DFT results

Q: What does r²SCAN give for TlI-type AgCl [Cmcm]?
A: The gap slope with pressure is 25.8 meV/GPa, the calculated gap slope with log volume is -1.16 eV, the calculated least direct gap slope with log volume is 1.23 eV and the hydrostatic bulk modulus is 44.8 GPa.
Experimentally, AgCl (Fm-3m) has a bulk modulus of 44 GPa.